Calculated properties

Task: estimate the GGA-PBEsol result for Zn2Cd5Te7 (Imm2).
Answer: computed band gap 0.74 eV

Q: What does GGA-PBEsol give for Ni4Au (C2/m)?
A: The density of states within about 0.4 eV of the Fermi level is 1.427 states/eV per atom, the spin polarisation near the Fermi level is -64.57 %, the highest zone-centre vibration of the computed cell is 292.4 cm⁻¹ and the largest spin moment on one atom is 0.691 μB.

Q: What does r²SCAN give for ordered Mg0.75Zn0.25O (R-3m) (-1.5% [0001] uniaxial strain)?
A: The lattice constant a is 2.992 Å, the lattice constant c is 28.74 Å, the density is 4.524 g/cm³, the mean distance to the nearest neighbour is 2.094 Å, the shortest distance from O to its first shell of neighbours is 2.083 Å and the longest distance from O to its first shell of neighbours is 2.128 Å.

As measured, unstrained Li2O (Fm-3m) has an optical gap of 6.6 eV (optical absorption).
Task: estimate the r²SCANh result for alpha-Li2O (+2.4% (110) biaxial strain, out-of-plane dimension fixed).
Answer: computed band gap 6.43 eV